Within PBEsol, the (11$\bar{2}$0) surface plane of In$_{2}$CTe (space group R3m, No. 160) (8.0 Å film) (remark: doubtful: it includes the strain energy of another functional's geometry) is found to have a surface energy of 0.54 J/m². InAuS3 (space group Cc) was studied in PBEsol, where its energy of formation equals -0.27 eV per atom. Within r2SCAN, the (100) surface of HfTiN (space group Cmmm) (10.4 Å film) (remark: doubtful: it includes the strain energy of another functional's geometry) is found to have a surface energy of 2.23 J/m². Bi$_{2}$SeSCl$_{2}$ (space group Pmc2$_{1}$, No. 26) was studied in PBE+D3(BJ), where its mean distance from Se to its 3 nearest neighbours equals 2.797 Å. Rb8Se3S (space group Pm-3m) was studied in PBE, where its static permittivity equals 6.5. Within LDA (VWN), the (010) surface of Sc4AlInN6 (space group Cmmm) (13.4 Å film) (remark: doubtful: it includes the strain energy of another functional's geometry) is found to have a surface energy of 1.31 J/m². Within LDA, neutral V$_{Zr}$ (site 1 of 2) in TiZrN$_{2}$ (space group Cmmm, No. 65) (32-atom cell) is found to have a density of states within about 0.4 eV of the Fermi level of 0.376 states/eV per atom. Within PBEsol, Cd$_{4}$ZnMgTe$_{6}$ (space group Cm, No. 8) is found to have a computed band gap of 0.94 eV. Within PBE, Ge3 S1 Se1 Te1 (010) (space group Cm) (film thickness 8.0 Å) is found to have a surface energy of 0.17 J/m². Within rVV10, an isolated sheet of MoWO$_{6}$ (space group Pm, No. 6) (2 layers) is found to have a computed smallest direct gap of 1.735 eV. Within PBE, O$_{B}$ in YB$_{2}$C$_{2}$ (space group C2/m, No. 12) (1 in 12) is found to have a lattice constant a of 7.562 Å, a lattice constant b of 7.677 Å, a lattice constant c of 3.635 Å, a mean distance from the doped site to its 3 nearest neighbours of 1.920 Å and a change in volume per atom of 3.076 %. Within PBE+D3(BJ), Cl$_{S}$ (site 2 of 3) in Sr$_{2}$Na$_{2}$CS (space group P$\bar{6}$, No. 174) (1 in 6) (remark: doubtful: the moment doesn't fit the electron count, so bands are partly filled on this k-mesh) is found to have a computed gap between filled and empty levels of 0.000 eV. Within r2SCAN+D3(BJ), MoSSe (space group Pnma, No. 62) is found to have a lattice constant a of 12.82 Å, a lattice constant b of 3.233 Å and a lattice constant c of 5.591 Å. The (0001) surface plane of Cd$_{3}$Sc (space group P6$_{3}$/mmc, No. 194) (7.2 Å film) was studied in PET-OMat-S (machine-learned potential), where its surface energy equals 0.82 J/m². The (0001) surface of Mo2P2O (space group R-3m) (6.2 Å film) was studied in LDA, where its computed band gap equals 0.00 eV. Within r2SCAN, the (1 1 0) surface plane of InScN$_{2}$ (space group P4/mmm, No. 123) (4.6 Å film) is found to have an ionization potential of 3.86 eV. Within PBE, the (1 0 0) surface plane of HfO$_{2}$ (space group C2/m, No. 12) (18.9 Å film) is found to have a surface energy of 1.58 J/m². PbGeP2 (space group P3m1) was studied in r2SCAN+D3(BJ), where its lattice constant a equals 3.801 Å, its lattice constant c equals 8.685 Å, its density equals 5.224 g/cm³, its mean distance to the nearest neighbour equals 2.406 Å and its mean distance from Ge to its 4 nearest neighbours equals 2.378 Å. Within PBEsol, Cd$_{8}$Se$_{3}$STe$_{4}$ (space group P3m1, No. 156) is found to have an energy of mixing from Cd2STe and Cd2SeTe in the P3m1 structure of -0.170 meV/atom, a shear modulus (Hill average) of 12.81 GPa, a Young's modulus (Hill average) of 35.43 GPa, an elastic constant C11 of 67.27 GPa, an elastic constant C12 of 43.88 GPa and an elastic constant C13 of 38.05 GPa. Within revTPSS, VTaNb$_{4}$C$_{2}$N$_{4}$ (space group Cm, No. 8) is found to have a density of states within about 0.4 eV of the Fermi level of 0.482 states/eV per atom. A (111) film of CoSi2 (about 12 Å thick, with Cu for the outermost Si) was studied in PBE (remark: doubtful), where its height between the outermost atoms equals 10.73 Å. Within PBEsol, the (100) surface of LiFeAs (space group P4/nmm) (7.6 Å film) is found to have a work function of 4.19 eV. Measurements on MgSiO3 (R-3) find a volume of 8.75 Å³/atom (diffraction). Within MACE-MPA-0 (machine-learned potential), akimotoite (MgSiO$_{3}$) (space group R$\bar{3}$, No. 148) is found to have a volume of 9.0 Å³ per atom. BiAlSc$_{2}$O$_{6}$ (space group R3, No. 146) was studied in SCAN, where its volume equals 11.5 Å³ per atom.